silver tetrathiotungstate (I-42m), keeping the Ag2WSe4 lattice; DD-r2SCANH; calculated band gap Eg: 2.7 eV
AgTlSe (silver thallium selenide) (Pnma); LDA; calculated band gap Eg: 0.5 eV
PbSc2RuO6 (lead scandium ruthenium oxide) (R3), biaxial ε∥ = +2%, (0001) plane; HSE06; calculated band gap Eg: 1.4 eV
La2PdZn2 intermetallic (C2/m); HISS; calculated band gap Eg: 0.0 eV
PbZn3SSe3 (Pmm2), keeping the PbCd3SSe3 lattice; DD-PBE0; calculated band gap Eg: 1.5 eV
Fe2RuZn3 intermetallic (P4/mmm); PBEsol+DMFT; calculated band gap Eg: 0.0 eV
Pt5Mg intermetallic (P4/mmm); HSE12; calculated band gap Eg: 0.0 eV
CsNaMg2As2 (P4mm); HSE06; calculated band gap Eg: 1.4 eV
B2 TiCo, biaxial ε∥ = +2%, (110) plane; HSE06 (remark: doubtful); calculated band gap Eg: 0.0 eV; vs experiment: unstrained TiCo (Pm-3m): band gap 0 eV (a metal, no gap)
Cd4HgS3Te2 (R3m), +2.25% shear strain between [11-20] and [1-100]; optB86b-vdW; calculated band gap Eg: 0.0 eV
ZrTe2Cl2 (C2/m); HSE06+D3(BJ); calculated band gap Eg: 0.0 eV
Au3Sn2Pb intermetallic (R32); HSE12; calculated band gap Eg: 0.0 eV
MgZn3S3Te (P3m1); LDA; calculated band gap Eg: 0.3 eV
Mg2SeTe (P4/mmm); r2SCANh; calculated band gap Eg: 1.7 eV
CaAg2Se2 (I4/mmm), on the lattice of SrAg2Se2; MS0; calculated band gap Eg: 0.4 eV
AlB2N3 (Cm), -2% uniaxial strain along [100]; rev-vdW-DF2; calculated band gap Eg: 2.7 eV
Nb2Pd intermetallic (Fmmm), biaxial ε∥ = -0.5%, (100) plane; r2SCAN; calculated band gap Eg: 0.0 eV
AlGaF6 (aluminum gallium fluoride) (R-3); HSE06; calculated band gap Eg: 8.6 eV
YAuO2 (yttrium gold oxide) (P6_3/mmc); PBEsol; calculated band gap Eg: 2.6 eV
Cs3Au3P2 (cesium gold phosphide) (R-3m), +1.5% uniaxial strain parallel to [11-20]; DD-PBE0; calculated band gap Eg: 2.0 eV
Sr4Au4BiSb3 (strontium gold bismuth antimonide) (P-43m); MGGAC; calculated band gap Eg: 0.0 eV
AgHg2GaTe4 (silver mercury gallium telluride) (I-42m); SG4; calculated band gap Eg: 0.0 eV
AlSn2GeC3N (Pm); HSE06; calculated band gap Eg: 2.5 eV
C16 Zr2Ni, +2.25% uniaxial strain parallel to [110]; v2-sregTM; calculated band gap Eg: 0.0 eV; vs experiment: unstrained Zr2Ni (I4/mcm): band gap 0 eV (a metal, no gap)
Hg3ZnTe4 (mercury zinc telluride) (Amm2), at 1 GPa; HSE06; calculated band gap Eg: 0.4 eV
Na2HgCl3I (P1), keeping the Ag2HgCl3I lattice; DD-r2SCANH; calculated band gap Eg: 5.1 eV
GaAl3N3As (P3m1), -2.4% biaxial strain in the (0001) plane, other dimensions held; r2SCAN; calculated band gap Eg: 0.0 eV
KAuSi2 (P4/mmm); evGW@r2SCAN; calculated band gap Eg: 1.7 eV
Ni3PdSi8 (nickel palladium silicide) (Pm-3m); LDA; calculated band gap Eg: 0.0 eV
GeSc2Te4 (R-3m); DD-RSH-CAM; calculated band gap Eg: 1.1 eV
cinnabar (HgS) (P3221); HSE06; calculated band gap Eg: 1.9 eV; vs experiment: band gap 2.0 eV (α (cinnabar, hexagonal))
Cd5SSeTe3 (R3m), +1.6% uniaxial strain parallel to [0001]; DD-r2SCANH; calculated band gap Eg: 1.2 eV